Simulation summary

With GW (G0W0 from PBE), we obtain for CaMg₂As₂ (space group P-3m1) a computed smallest direct gap of 2.331 eV. With GW (G0W0 from PBE), we obtain for hexagonal Li₃Sb a computed smallest direct gap of 2.576 eV. Experimentally, Li3Sb (Fm-3m) has a smallest direct gap of 3.1 eV (film, optical). With DFT-PBEsol, we obtain for 2H-SiC (+1.2% uniaxial strain along [0001]) a computed smallest direct gap of 3.930 eV. In the lab, unstrained SiC (3C, F-43m) shows a smallest direct gap of 6.0 eV (298 K). With hybrid DFT (HSE06), we obtain for InAl₂NAs₂ (space group I-4m2) (-1% biaxial strain in the (001) plane) a computed smallest direct gap of 0.178 eV. With B3LYP, we obtain for InAl₂N₃ (space group I-4m2) a computed smallest direct gap of 3.453 eV. With DFT (r2SCAN), we obtain for ordered Mg₀.₅Zn₀.₅O (space group P3m1) (+1% biaxial strain in the (0001) plane) a computed smallest direct gap of 2.289 eV. Measurements on Mg0.5Zn0.5O (alloy, P63mc) find a band gap of 4.5 eV (film). Calculations on B1 BaTe (-0.75% uniaxial strain along [001]) with DFT-PBEsol yield a computed smallest direct gap of 1.781 eV. With hybrid DFT (HSE06), we obtain for CuAu-ordered GaAlAs2 (space group P-4m2) (+2.4% biaxial strain in the (110) plane) a computed smallest direct gap of 1.584 eV. With GW (G0W0 from LDA), we obtain for ordered Sc₀.₅In₀.₅N (space group P4/mmm) (at 6 GPa) a computed smallest direct gap of 1.984 eV. Calculations on LiBaAs (space group P-6m2) (at 1 GPa) with GW (G0W0 from PBE) yield a computed smallest direct gap of 1.116 eV. With HSE06@PBE, we obtain for Ga₃P₂Sb (space group I-4m2) (on the lattice of Ga3P2As) a computed smallest direct gap of 1.279 eV. Experiment gives Ga3P2Sb (alloy, F-43m) a band gap of 1.65 eV (film). With PBE+D3(BJ), we obtain for brucite MgH₂O₂ (space group P-3m1) (at 1.5 GPa) a computed smallest direct gap of 4.632 eV. Calculations on α-CaF₂ (+1.5% uniaxial strain along [001]) with GW (G0W0 from PBE) yield a computed smallest direct gap of 10.90 eV. Experiment gives unstrained CaF2 (fluorite, Fm-3m) a smallest direct gap of 11.7 eV (single crystal, Γ15-Γ1 interband transition, above exciton peak, reflection spectra). With PBE0@PBE, we obtain for antifluorite Li₂S (space group Fm-3m) (-3% uniaxial strain along [111], other dimensions held) a computed smallest direct gap of 6.149 eV. With GW (G0W0 from PBE), we obtain for CuPt-ordered In₀.₅Al₀.₅P (space group R3m) a computed smallest direct gap of 2.377 eV. In experiments on In0.5Al0.5P (zincblende random alloy, F-43m), the smallest direct gap is 2.6 eV (film, low-temperature optical absorption). With HSE06@PBE, we obtain for PbCl₂ (space group Fm-3m) (on the lattice of BaCl2) a computed smallest direct gap of 4.731 eV. In experiments on unstrained PbCl2 (orthorhombic, Pnma), the band gap is 4.86 eV (5 K, from n=1 and n=2 excitons, assumed hydrogenic, exciton series). With mBJ, we obtain for w-AlN (+3% uniaxial strain along [11-20], other dimensions held) a computed smallest direct gap of 4.991 eV. Experimentally, unstrained AlN (wurtzite, P63mc) has a band gap of 6.2 eV (300 K, direct). Calculations on zinc-blende CdTe (space group F-43m) (-2% biaxial strain in the (001) plane) with DFT (LDA) yield a computed smallest direct gap of 0.617 eV. When unstrained CdTe (sphalerite, F-43m) is measured, the band gap is 1.5 eV (at Γ). With GW (G0W0 from LDA), we obtain for alpha-MgH2 (space group P42/mnm) (+4.5% shear strain between [001] and [100]) a computed smallest direct gap of 6.351 eV. With DFT-PBEsol, we obtain for elpasolite Cs₂AgSbCl₆ a computed smallest direct gap of 2.260 eV. Calculations on zinc-blende Si₀.₅Ge₀.₅ (-2.4% biaxial strain in the (001) plane) with DFT-PBE yield a computed smallest direct gap of 1.478 eV. Calculations on cubic AlAs with GW (G0W0 from PBE) yield a computed smallest direct gap of 2.714 eV. As measured, AlAs (F-43m) has a smallest direct gap of 3.03 eV (zincblende, 300 K, excitonic gap, photoluminescence). With DFT-PBEsol, we obtain for antifluorite Na2S (space group Fm-3m) (-2% biaxial strain in the (001) plane) a computed smallest direct gap of 2.498 eV. Calculations on LiScS₂ (space group R-3m) (at 8 GPa) with GW (G0W0 from PBEsol) yield a computed smallest direct gap of 3.940 eV.